| compound | space group | functional | volume [Å³ per atom] | measured |
|---|---|---|---|---|
| lithium manganese oxide (Li15MnO8) | Pmm2, no. 25 | r²SCAN | 10 | - |
| calcium mercury tin phosphide (CaHgSn2P2) | P-3m1, no. 164 | r2SCAN+rVV10 | 25 | - |
| sodium orthoantimonate | P2/c, no. 13 | GGA-PBEsol | 12 | volume 12.21 Å³/atom (diffraction) |
| Pb21CoV7O32(PO4)6 | R3 | r2SCAN+rVV10 | 14 | - |
| Ga1 I1 Na2 O6 | P2_1/c, no. 14 | HSEsol | 10 | - |
| FeCo11 | P-62m | r²SCAN | 11 | - |
| C1 Nd5 Se4 | C2/m, no. 12 | r²SCAN | 25 | - |
| bismuth gallium oxide (BiGaO4) | Cmmm, no. 65 | HSE | 12 | - |
| intermetallic Ti2TcFe | P4/mmm, no. 123 | r²SCAN | 14 | - |
| lithium magnesium tungsten nitride (Li2Mg3W5N10) | Cmcm, no. 63 | r²SCAN | 10 | - |
| AlN | Fm-3m | r2SCAN+rVV10 | 8 | AlN (P63mc): volume 10.43 Å³/atom (diffraction) |
| sodium lanthanum silver telluride (Na3La4AgTe8) | R3m, no. 160 | r2SCAN+rVV10 | 34 | - |
| W16Mo15Ga | Immm | r²SCAN | 16 | - |
| intermetallic TaNiAl | F-43m, no. 216 | r²SCAN | 16 | - |
| Ti2CO | Fd-3m | r²SCAN | 10 | - |
| Al1 Mg1 Sb1 Te1 | Pmn2_1, no. 31 | HSEsol | 31 | - |
| Ag4CdGe2S7 | Cc | r²SCAN | 23 | volume 22.37 Å³/atom (diffraction) |
| intermetallic ZrSn2 | Fddd, no. 70 | HSE | 25 | - |
| intermetallic Pt2CuAg | R-3m, no. 166 | r2SCAN+rVV10 | 15 | - |
| K2 La1 N1 O11 Th5 | Pm, no. 6 | HSE | 16 | - |
| ordered BSe0.5S0.5 | Cm, no. 8 | HSE06+D3 | 15 | - |
| Cs2 F4 O8 W3 | C2, no. 5 | r²SCAN | 18 | - |
| iron vanadium tungsten selenide (FeVW6Se16) | Amm2, no. 38 | r²SCAN | 22 | - |
| intermetallic ZrPd2 | I4/mmm, no. 139 | r²SCAN | 17 | - |